Within r2SCAN+rVV10, LiCdAlTe3 (space group C2221) is found to have a theoretical minimum direct band gap of 2.31 eV.

HgCd₄ZnTe₂Se₄ (space group C2, #5) was studied in r2SCAN+rVV10, where its volumetric mass density equals 6.07 g/cc, its decomposition energy (negative if stable) equals 44 meV/atom and its cohesive energy equals 2.53 eV per atom.

the gallium orthovanadate (100) surface (space group I4̄, #82) (on: cation) was studied in r2SCAN+U, where its E_ads(NH₃) on a metal or metalloid ion equals -1.86 eV.

In experiments on Mg0.5Zn0.5O (alloy, P63mc), the band gap is 4.5 eV (film). ordered Mg₀.₅Zn₀.₅O (space group P4/nmm, #129) was studied in QSGW with the vertex, where its fundamental gap from vertex-corrected quasiparticle self-consistent GW equals 5.21 eV and its minimum direct band gap from QSGW with vertex corrections equals 6.36 eV.

CsThAgPo₃ (space group Cmmm, #65) was studied in r2SCAN+rVV10, where its cell volume per atom equals 39.7 Å³/atom.

Within HSEsol, sodalite-type C4A3 is found to have a net magnetic moment μ of 0.00 μB per atom.

Within r2SCAN+rVV10, thorium oxydifluoride (space group P3̄c1, #165) is found to have a modulus of rigidity of 70 GPa and a Young's modulus of elasticity of 185 GPa.

Ge2SiSe4Br4 (space group P2221) was studied in HSE, where its theoretical bandgap equals 2.78 eV.

Within r2SCAN+rVV10, RbZnSb (space group P6₃/mmc, #194) is found to have a heat of formation of -0.49 eV per atom.

Within r2SCAN+U, the VMoO₃ (0001) surface (space group R3̄, #148) (on: cation) is found to have an E_ads(H₂O) on a metal or metalloid ion of -0.86 eV, an E_ads(NH₃) on a metal or metalloid ion of -0.92 eV and an adsorption energy difference (H₂O minus NH₃) at a metal or metalloid cation site of 0.06 eV.

When CdCO3 (R-3c) is measured, the formation enthalpy is -750.6 kJ/mol (otavite, 298 K). Within HSE, otavite (cadmium(II) carbonate) is found to have a heat of formation of -1.42 eV per atom.

AgCuZnSiTe₄ (space group I4̄, #82) was studied in HSE, where its cell volume per atom equals 28.4 Å³/atom.

Within HSE, Cs₁₂Br₁₃ (space group P2/m, #10) is found to have a theoretical bandgap of 3.14 eV.

Within r²SCAN, K₄Si₅O₁₂ (space group I4̄, #82) is found to have a cell volume per atom of 16.3 Å³/atom.

Within r2SCAN+rVV10, Y₄Bi₂O (space group I4/mmm, #139) is found to have a volumetric mass density of 7.45 g/cc, a decomposition energy (negative if stable) of 123 meV/atom, a cohesive energy of 5.11 eV per atom and a density of states at the Fermi energy of 0.40 per eV per atom.

Within r²SCAN, Ti5N6 (space group Cmc21) is found to have a modulus of rigidity of 145 GPa and a Young's modulus of elasticity of 363 GPa.